Simulation summary

formula, space group, system, functional, volume [Å³ per atom], measured
PbHgCs2, I-42d, -, DFT-r2SCAN, 48.5, -
o-MnLiO2, -, -, DFT-HSE06, 9.2, volume 9.26 Å³/atom (diffraction)
CoGdGe, P4/nmm, -, DFT-r2SCAN, 18.9, -
Ru4Co3Ta, Im-3m, NM calculation, DFT-r2SCAN, 12.9, -
SrZnO, Pbcm, -, DFT-r2SCAN, 16.5, -
PtCa2GeP4, P1, -, DFT-r2SCAN, 20.9, -
VMn2O6, P4_2/mnm, -, r²SCAN+U, 9.5, -
MnCaO3, Pnma, -, DFT-r2SCAN, 10.2, -
MnCa3C, Pmmm, -, DFT-r2SCAN, 28.0, -
AlScSiO5, Pmma, -, DFT-r2SCAN, 10.8, -
Cr4Sb2P3, P2_1, -, r²SCAN+rVV10, 17.8, -
CuSi2, Pmma, -, DFT-r2SCAN, 16.6, -
Mo5Ru3Na3O24, P1, -, r²SCAN+U, 12.3, -
Au4S, P-43m, no spin, r²SCAN+rVV10, 19.8, -
Ni3Te5, C2/m, -, r²SCAN+rVV10, 21.4, -
BaMnCuAsTe, P4/nmm, -, r²SCAN+rVV10, 24.2, -
Mo3ZnN6, R3m, -, DFT-r2SCAN, 9.6, -
Os4CoWSc2B2, P4/mmm, -, DFT-r2SCAN, 13.9, -
Ca10(PO4)6S, P-3, -, DFT-r2SCAN, 12.9, -
Ba2OSe, Pmmn, -, r²SCAN+rVV10, 29.2, -
Co3ZrGe3, I4/mmm, -, DFT-r2SCAN, 13.9, -
Tl5Au2Tc, P321, -, DFT-r2SCAN, 26.1, -
CuPI5, P2_1, -, HSE06+D3, 33.4, -
IrO5As, P2_12_12_1, -, r²SCAN+rVV10, 13.2, -
Zr3C, P3m1, -, DFT-r2SCAN, 19.0, -
Ga14CrTi4Ge, I4/m, -, DFT-PBEsol, 15.0, -
Bi5Ta3, P6/mmm, -, r²SCAN+rVV10, 27.7, -
WFe4, Fmmm, -, DFT-r2SCAN, 12.7, -
calcite-type SrCO3, R-3c, -, DFT-r2SCAN, 14.4, SrCO3 (Pnma): volume 12.84 Å³/atom (diffraction)
Tc8Mn3Cu3Ca2O24, Pmmm, -, r²SCAN+U, 10.8, -
Pd12NiMg3B2, R3m, -, DFT-PBEsol, 14.0, -
AlHTe, P2_12_12_1, -, r²SCAN+rVV10, 20.2, -